DFT results

LiMgGaTeO6 [R3, #146] | HSE06 | calculated E_g^dir: 4.37 eV | ρ: 5.38 g/cm³
RbAu(IO3)4 [C2, #5] | HSE06 | calculated E_g^dir: 3.75 eV; vs measured: band gap 2.5 eV
ScAl3(BO3)4 [R32, #155] | HSE06 | calculated E_g^dir: 5.92 eV
Cs2LiH3 [P4/mmm, #123] | r2SCAN | calculated E_g^dir: 2.04 eV
GaSbO4 (gallium antimonate) [Cmmm, #65] | HSE06 | calculated E_g^dir: 3.16 eV | ρ: 6.58 g/cm³ | energy relative to the most stable decomposition products: -99 meV/atom; vs measured: GaSbO4 (tetragonal, P42/mnm): density 6.57 g/cm³
Ca2NH [Fd-3m] | HSE06 | calculated E_g^dir: 2.51 eV | ρ: 2.47 g/cm³ | energy relative to the most stable decomposition products: -39 meV/atom
NaBiTe2 [R-3m, #166] | HSE06 | calculated E_g^dir: 1.88 eV
YBi(AsO4)2 [I-4m2, #119] | HSE06 | calculated E_g^dir: 4.81 eV | ρ: 5.83 g/cm³ | energy relative to the most stable decomposition products: 12 meV/atom
AgAu3O6 [Pc, #7] | HSE06 | calculated E_g^dir: 1.98 eV | calculated band gap in the presence of spin-orbit coupling: 1.73 eV
Tc5ZnGa3Si6 [P-1, #2] | HSE06 | calculated E_g^dir: 1.14 eV
(HF)3(NF3) [P1, #1] | HSE06 | calculated E_g^dir: 9.25 eV
beta-Zn2P2O7 [C2/m] | HSE06 | calculated E_g^dir: 6.53 eV
LiBeBN2 [Pmm2, #25] | r2SCAN | calculated E_g^dir: 2.53 eV
SmCuS2 [P21/c, #14] | HSE06 (remark: 4f levels left out) | calculated E_g^dir: 2.10 eV
InAlP2S8 [P222] | HSE06 | calculated E_g^dir: 3.58 eV
KLaS2 (potassium lanthanum sulfide) [P63/mmc, #194] | HSE06 | calculated E_g^dir: 3.72 eV